NiCo2Mo3Si3 (11-20) (P3m1), 5.7 Å film by PBEsol -> work function 4.62 eV
ScAlTaNbO8 (Cm) by SevenNet-l3i5+D3(BJ) (machine-learned potential) -> modulus of rigidity (Hill average) 55.30 GPa, E_VRH 149.7 GPa, maximum zone-centre vibrational frequency of the computational cell 897.0 1/cm, mixing energy relative to Al2TaNbO8 and Sc2TaNbO8 in the Cm structure 29.34 meV per atom, Voigt-Reuss-Hill Poisson ratio ν_VRH 0.353, polycrystalline longitudinal sound velocity 6.940 km s⁻¹
Rh7Ti (Fm-3m), Zr on the Ti site (ZrTi), 1 in 4 by LDA -> density of states within about 0.4 eV of the Fermi energy 1.017 states/eV per atom
tellurium trioxide (R-3c), Ru on the Te site (RuTe), 1 in 8 by HSE06 (remark: doubtful) -> calculated widest gap in the density of states around EF 1.140 eV [experiment: undoped TeO3 (VF3-type rhombohedral (phase I, beta-TeO3), R-3c): band gap 3.25 eV (powder)]